monoclinic SrC2, ε_[001] = -1%, uniaxial by MACE-MPA-0+D3(BJ) (machine-learned potential) => volume per atom 18.8 Å3/atom [measured: unstrained SrC2 (C2/c): volume 19.25 Å³/atom (diffraction)]
Pb2ZrSnSe6 (space group Cm) by HSE06@PBE => calculated min. direct gap 1.575 eV
ScInN2 (space group R-3m), +1.6% biaxial strain in the (0001) plane, other dimensions held by HSE03 => calculated min. direct gap 3.228 eV
GaAlN2 (space group P3m1, #156), +3% (0001) biaxial strain by HSE06@PBE => calculated electronic band gap 3.41 eV
Hg2SeTe (space group P3m1, #156), ε_[11-20] = +3%, uniaxial by SevenNet-0 (machine-learned potential) => E_strained − E_unstrained 1.555 meV per atom, uniaxial stress (+ tensile, − compressive) 0.499 GPa
rock-salt BaTe, uniaxial strain ∥ [001]: +3.6%, transverse dimensions constant by PBEsol => total (electronic + ionic) dielectric constant 14.1
zinc-blende BP, -2.4% (110) biaxial strain by GW (G0W0@PBE) => calculated min. direct gap 3.989 eV [measured: BP (F-43m): smallest direct gap 4.25 eV (film, photo- and electroreflectance)]
CuBiO2 (space group P4mm, #99) by PBE+D3(BJ) => bulk modulus 69 GPa
AlGe2TaO6 (space group Fm-3m, #225), at the lattice parameters of ScGe2TaO6 by PBEsol => mean nearest-neighbor separation 2.143 Å, average nearest-neighbor distance at the 6-coordinate Al site 1.968 Å
CdGeSb2Se5 (space group P3m1, #156), -1% (0001) biaxial strain by rev-vdW-DF2 => volume per atom 25.0 Å3/atom
ScCdInO4 (space group R3m), +2.4% biaxial strain in the (0001) plane by PBEsol => volume per atom 14.1 Å3/atom
La2IrIn8 (space group P4/mmm, #123), +1.2% (001) biaxial strain by r2SCAN => perpendicular strain ε⊥ along the (001) normal -0.822 %